Within LDA+U, a sheet of manganese(III) chloride (MnCl3) is found to have an electron affinity of 6.5 eV.
barium sulfide (BaS) (P6_3/mmc) (B4-type starting model) was studied in PBE, where its volume equals 40 Å³/atom. As measured, BaS (Fm-3m) has a volume of 32.58 Å³/atom (diffraction).
MoSeTe (Pm) (+1.6% biaxial strain parallel to (001)) was studied in vdW-DF-C09, where its theoretical smallest direct gap equals 0.751 eV.
barium titanium sulfide (BaTiS3) (R3m) was studied in MACE-MPA-0 (machine-learned potential), where its elastic Debye temperature equals 252.3 K.